TiNb5SnTe in Pmm2 by r2SCAN+rVV10 → computed E_g 0.00 eV
GeO2 in I41/amd by HSE06 → computed E_g 4.56 eV; vs expt.: GeO2 (rutile, P42/mnm): band gap 4.68 eV
lanthanum monophosphide in P63/mmc, no. 194 by HSE06 → computed E_g 0.22 eV
K2MgSiTe4 in I-42m, no. 121 by an optimally tuned hybrid with spin-orbit coupling → computed E_g 2.41 eV
thallium antimony ditelluride in R-3m, no. 166 by HSE06 → computed E_g 0.33 eV
ZrTiNb2O6N2 in P-1 by DD-RSH-CAM with spin-orbit coupling → computed E_g 3.47 eV
TcRu5B12 in P-62m by PBEsol → computed E_g 0.00 eV
cubic Laves phase LaMg2 by PBEsol → computed E_g 0.00 eV; vs expt.: band gap 0 eV (C15, a metal, no gap)
BaRbSb in F-43m, no. 216 by HSE06 → computed E_g 2.18 eV
AlSbTeZn in R3m, no. 160 by G0W0 with spin-orbit coupling → computed E_g 2.06 eV
KLa5O18Ti5 in R3, no. 146 by PBEsol → computed E_g 2.70 eV
monoclinic sodium metathioantimonite by G0W0 with spin-orbit coupling → computed E_g 1.90 eV; vs expt.: optical gap 1.73 eV (at room temperature, by diffuse reflectance, on a powder)
copper iron diselenide in P-42m, no. 111 by HSE06 → computed E_g 1.54 eV
Lu2NiP2 in P63/mmc, no. 194 by r2SCAN → computed E_g 0.00 eV
Ge2O5Sr in P-1, no. 2 by HSE06 → computed E_g 4.34 eV
OsIr4Ga6Ge2 in I4122 by r2SCAN → computed E_g 0.00 eV